Simulation summary

| Crystal | Symmetry | Case | expt. | Theory | Calculated band gap [eV] |
|---|---|---|---|---|---|
| Zr6C2N3O | No. 12 | - | - | DFT (r2SCAN) | 0.00 |
| Na3H2I | No. 71 | (1 0 0) facet, 8.6 Å thin film | - | hybrid DFT (HSE06) | 4.50 |
| Al4GaN3As2 | No. 1 | - | - | hybrid DFT (HSE06) | 1.87 |
| SrInN | P4/nmm | - | - | SCAN | 0.00 |
| gallium telluride (GaTe) | No. 166 | 2D sheet, 1-layer | GaTe (C2/m): band gap 1.67 eV (nanostructure, 4 layers, room-temperature photoluminescence peak) | rVV10 | 1.28 |
| Co3PtNi2 | No. 12 | - | - | DFT (r2SCAN) | 0.00 |
| LaCoSb2 | No. 129 | (1 0 1) facet, 11.9 Å thin film | - | hybrid DFT (HSE06) | 0.00 |
| MgLa2HfO6 | - | (11-20) film, about 11 Å thick, with S for the outermost O | - | SG4 | 3.13 |